Calculated properties

Task: estimate the BLYP result for Hf3TiCu2 [Amm2] (remark: doubtful: it includes the strain energy of another functional's geometry).
Answer: formation energy -0.13 eV/atom

Task: estimate the SevenNet-0 (machine-learned potential) result for tantalum(IV) oxide (TaO2) [I4_1/amd].
Answer: volume 12.5 Å³/atom
As measured, TaO2 (I41/a) has a volume of 11.31 Å³/atom (diffraction).

Q: What does PBEsol give for BeHgGe2As4 [P1]?
A: The volume is 22.3 Å³/atom.

Task: estimate the HSE06 result for InAl4PSb4 [I-4] (at p = 1.5 GPa).
Answer: computed smallest direct gap 2.073 eV

Task: estimate the SevenNet-l3i5 (machine-learned potential) result for Cd4HgTe2Se3 [Cm].
Answer: bulk modulus 38 GPa

Q: What does PBEsol give for Ag7Ni3 [C2/m]?
A: The volume is 14.8 Å³/atom.

Task: estimate the mTASK result for HgZn3S3Te [R3m].
Answer: computed smallest direct gap 0.304 eV

Q: What does LAK give for Ti2Pt3Ni3 [Pmmm] (remark: doubtful: the average over energy may be far from the value at the Fermi level itself, and can even change the other way)?
A: The density of states within about 0.2 eV of the Fermi level is 0.288 states/eV per atom.

Q: What does r2SCAN give for MoNi3 [Pmmn] (-2.4% biaxial strain in the (010) plane)?
A: The longest distance from Ni to its first shell of neighbours is 2.564 Å and the strain normal to the (010) plane is 2.215 %.

Task: estimate the HSE06 result for Pb5ZnS3Te3 [P3m1].
Answer: onset of strong absorption (10 per μm) 1.851 eV, reflectance at 589 nm 48.08 %, refractive index at 589 nm 5.321, extinction coefficient at 589 nm 1.021, refractive index at 193 nm 1.195 and extinction coefficient at 193 nm 1.852

Task: estimate the optB88-vdW result for CaHOBr [P6_3mc].
Answer: elastic constant C33 64.96 GPa, elastic constant C44 16.55 GPa, Poisson's ratio (Hill average) 0.302, longitudinal speed of sound in a polycrystal 4.652 km/s, transverse speed of sound in a polycrystal 2.476 km/s and elastic Debye temperature 318.3 K

Task: estimate the r2SCAN result for InAl3As4 [Pmmm] (remark: doubtful: it includes the strain energy of another functional's geometry).
Answer: energy relative to the I4/mmm order -9.131 meV/atom

Q: What does SevenNet-l3i5 (machine-learned potential) give for Pd5AuCd2 [I4/mmm]?
A: The shear modulus (Hill average) is 37.75 GPa, the Young's modulus (Hill average) is 103.6 GPa, the elastic constant C11 is 182.5 GPa, the elastic constant C12 is 91.79 GPa, the elastic constant C13 is 127.7 GPa and the elastic constant C33 is 157.3 GPa.

Task: estimate the r2SCAN result for TiFeIr6 [P-6m2] (remark: not the ground state).
Answer: bulk modulus 308 GPa

Task: estimate the MACE-MPA-0 (machine-learned potential) result for Be2ZnHg5S8 [C2].
Answer: volume 22.1 Å³/atom

Task: estimate the SevenNet-l3i5 (machine-learned potential) result for Zn3S2Te [P6_3mc].
Answer: shear modulus (Hill average) 16.65 GPa, Young's modulus (Hill average) 45.42 GPa, elastic constant C11 76.34 GPa, elastic constant C12 45.48 GPa, elastic constant C13 39.10 GPa and elastic constant C33 102.6 GPa

Task: estimate the vdW-DF3-opt1 result for HfZrZn4 [Immm].
Answer: density of states within about 0.2 eV of the Fermi level 0.704 states/eV per atom

Task: estimate the r2SCAN+D3(BJ) result for YBrClI [P-1] (+1% axial strain in the [010] direction).
Answer: lattice constant a 7.802 Å, lattice constant b 8.036 Å, lattice constant c 7.974 Å, density 4.511 g/cm³, mean distance to the nearest neighbour 2.864 Å and shortest distance from Cl to its first shell of neighbours 2.715 Å

Task: estimate the SevenNet-0 (machine-learned potential) result for Mo2ZnC [R-3m].
Answer: shear modulus (Hill average) 59.98 GPa, Young's modulus (Hill average) 161.8 GPa, elastic constant C11 286.1 GPa, elastic constant C12 129.8 GPa, elastic constant C13 125.4 GPa and elastic constant C33 266.5 GPa

Q: What does vdW-DF2 give for Cu2CdSiSe4 [I-42m]?
A: The formation energy is -0.39 eV/atom.

Q: What does PBEsol give for TiWMoCo [Imm2] (-0.5% axial strain in the [010] direction)?
A: The density of states within about 0.2 eV of the Fermi level is 1.068 states/eV per atom, the mean Fermi velocity is 3.087 10⁵ m/s, the spin polarisation near the Fermi level is 4.35 %, the largest spin moment on one atom is 0.778 μB, the energy relative to the unstrained cell is 0.319 meV/atom and the uniaxial stress, positive in tension is -0.787 GPa.

Task: estimate the HSE06 result for BaNb5O8 [P4/m] (-0.75% biaxial strain in the (001) plane).
Answer: density of states within about 0.4 eV of the Fermi level 0.121 states/eV per atom, energy relative to the unstrained cell 1.873 meV/atom and mean in-plane stress, positive in tension -3.299 GPa

Task: estimate the PBEsol result for Al3ScO6 [R-3] (remark: without LO-TO splitting).
Answer: highest zone-center phonon frequency 787 cm-1

Task: estimate the LDA result for disilver carbonate (Ag2CO3) [P2_1/m] (-1% axial strain in the [001] direction).
Answer: computed smallest direct gap 1.232 eV